DFT-r2SCAN gives CuAuAgZn₄ (space group P2/m) a volume per atom of 15.6 Å³/atom.
DFT-PBEsol predicts that ZrTi₃Nb₃ (space group P2₁/m) has a volume per atom of 17.7 Å³/atom.
DFT-HSE06 gives BaMgSeSO₈ (space group R3) a volume per atom of 13.5 Å³/atom.
DFT-PBEsol gives YNbN₂O (space group Ima2) a volume per atom of 12.3 Å³/atom.
PET-OMAD-S (machine-learned potential) predicts that Y5Sc3P8 (space group R-3m) has a volume per atom of 20.6 Å³/atom.
PET-OMat-S (machine-learned potential) predicts that Ti2Cu3Si (space group P63/mmc) has a volume per atom of 13.5 Å³/atom.
PET-OMat-S (machine-learned potential) predicts that AuCu₅AgIn₂ (space group Cm) has a volume per atom of 15.4 Å³/atom.
rVV10 gives In₂Te₅ (diindium pentatelluride) (space group C2/m) a volume per atom of 35.6 Å³/atom. Experimentally, In2Te5 (C2/c) has a volume of 35.19 Å³/atom (diffraction).
DFT-PBEsol gives Y₂CoNi₃Si₂Ge₂ (space group I2₁2₁2₁) a volume per atom of 14.8 Å³/atom.
MACE-MPA-0 (machine-learned potential) gives GaSn₂Bi (space group I-42d) a volume per atom of 34.1 Å³/atom.
DFT-r2SCAN predicts that SrPb₂SnTe₄ (space group P4/mmm) has a volume per atom of 35.1 Å³/atom.
DFT-r2SCAN gives KCuCl₂ (space group R-3m) a volume per atom of 35.3 Å³/atom.